Simulation summary

compound  symmetry  system  theory  remark  result  observed
ScGaB2N4  P-42m, tetragonal  -  PBEsol0  -  calculated electronic band gap 4.26 eV  -
W7Mo  C2/m  +1.5% biaxial strain in the (001) plane  DFT-PBE  -  maximum first-shell bond length around molybdenum 2.797 angstrom; out-of-plane strain normal to (001) -1.200 %  -
Sc2InAlN4  Pmmm, orthorhombic  -  PET-MAD-S 1.6 (machine-learned potential)  -  modulus of rigidity (Hill average) 149.2 GPa; E_VRH 359.5 GPa; VRH Poisson's ratio 0.205; polycrystalline longitudinal elastic wave velocity v_l 8.581 km/s; polycrystalline shear wave velocity 5.226 km/s; elastic Debye temperature θ_D 774.3 K  -
IrNiCu  P3m1, trigonal  -  DFT-PBE  -  N(E) within ~0.2 eV of E_F 1.182 states/eV per atom; Fermi velocity averaged over the Fermi surface 2.779 10⁵ m/s; spin polarisation near the Fermi level -15.91 %; largest local spin magnetic moment μ_spin 0.492 Bohr magnetons  -
WSiGe  P3212, trigonal  -  DFT-r2SCAN  -  lattice constant a 4.690 angstrom; c-axis length 6.699 angstrom; calculated density 11.11 g/cm³; mean nearest-neighbour (NN) spacing 2.606 angstrom; minimum distance from W to its nearest neighbors 2.608 angstrom; maximum first-shell bond length around tungsten 2.746 angstrom  -
LiCo2P2O8  C2, monoclinic  -  PBE+U  -  formation energy from the elements -2.26 eV per atom  -
YFO  R3c, rhombohedral  -  DFT-PBE  doubtful  CBM effective mass 8.52 m0  -
Tl2AuCoF6  P-1  -  PBE+U  -  largest local spin magnetic moment μ_spin 2.760 Bohr magnetons  -
CdI2-type nickel(IV) oxide  -  (0001) in-plane biaxial strain of +1%  PBE+D3(BJ)  -  mean atomic volume 10.2 Å3/atom  -
ordered W0.5Mo0.5Se2  P-6m2, hexagonal  -  optB88-vdW  -  calculated electronic band gap 0.98 eV  W0.5Mo0.5Se2 (monolayer, P63/mmc): optical gap = 1.63 eV (monolayer, 12 K, photoluminescence)
Na4SrSe2F2  P4/mmm, tetragonal  -  HSE06@PBE  -  calculated lowest direct band-gap energy E_dir 2.441 eV  -
rock-salt tin monoarsenide  -  +3.6% shear, axes [110] and [001]  DFT-r2SCAN  -  calculated electronic band gap 0.00 eV  -
ordered Sn0.125Si0.875C  P3m1, trigonal  -  DFT-PBEsol  -  lattice constant a 3.136 angstrom; c-axis length 20.64 angstrom; calculated density 3.887 g/cm³; mean nearest-neighbour (NN) spacing 1.896 angstrom; minimum distance from Si to its nearest neighbors 1.848 angstrom; maximum first-shell bond length around silicon 1.915 angstrom  -
MgIr2Al  Fm-3m, cubic  cell parameters taken from MgIr2Si  DFT-PBEsol  -  frequency of the lowest Γ-point optical mode (negative values denote imaginary frequencies) 163.1 cm⁻¹  -
Ti2Al3C4  P63/mmc, hexagonal  -  DFT-PBE  -  lattice constant a 3.254 angstrom; c-axis length 21.35 angstrom; calculated density 3.812 g/cm³; mean nearest-neighbour (NN) spacing 2.047 angstrom  -
potassium germanium triiodide  Pm-3m, cubic  -  PET-OMat-S (machine-learned potential)  -  mean atomic volume 42.3 Å3/atom  -
cobalt metal  Fd-3m, cubic  -  MEAM (force field)  -  modulus of rigidity (Hill average) 88.19 GPa; E_VRH 227.7 GPa; structural energy difference ΔE relative to the hcp phase 145.4 meV atom⁻¹; VRH Poisson's ratio 0.291; polycrystalline longitudinal elastic wave velocity v_l 5.925 km/s; polycrystalline shear wave velocity 3.218 km/s  Co (P63/mmc): Young's modulus = 210 GPa (in tension), Poisson's ratio = 0.32 (single crystal, Voigt-Reuss average of measured single-crystal constants), transverse speed of sound = 3.1 km/s (293 K); Co (fcc + hcp): longitudinal speed of sound = 5.749 km/s (polycrystal, cast, mixed 33% fcc and 67% hcp); Co (ε, hexagonal, P63/mmc): shear modulus = 76 GPa
gold  I4/mmm, tetragonal  -  DFT (LDA)  -  mean atomic volume 16.5 Å3/atom  Au (Fm-3m): volume = 16.88 Å³/atom (293 K, diffraction)
silicon(IV) oxide  C2, monoclinic  -  Tersoff (force field)  -  mean atomic volume 18.7 Å3/atom  SiO2 (P3221): volume = 12.57 Å³/atom (diffraction)
ordered In0.75Ga0.25P  Amm2, orthorhombic  (001) in-plane biaxial strain of -0.75%  DFT-PBEsol  -  mean atomic volume 23.8 Å3/atom  -
germanium carbide  Cm, monoclinic  -  DFT-PBEsol  -  formation energy from the elements 0.70 eV per atom  -
copper(I) chromite  C2/m, monoclinic  -  DFT-HSE06  -  largest local spin magnetic moment μ_spin 2.475 Bohr magnetons  CuCrO2 (R-3m): ordered moment = 2.8 μB (for Cr, give or take 0.2, the largest moment of an elliptical helix, at 5 K, by neutron diffraction, on a single crystal)
Cd3Br4Cl2  P-1, triclinic  (100) in-plane biaxial strain of -3.6%  DFT-r2SCAN  -  calculated lowest direct band-gap energy E_dir 3.610 eV  -
CoNi3  Cmmm, orthorhombic  -  DFT-r2SCAN  -  N(E) within ~0.2 eV of E_F 0.980 states/eV per atom; Fermi velocity averaged over the Fermi surface 3.117 10⁵ m/s; spin polarisation near the Fermi level -73.50 %; largest local spin magnetic moment μ_spin 1.915 Bohr magnetons  CoNi3 (Fm-3m): ordered moment = 1.9 μB (for Co, neutron diffraction)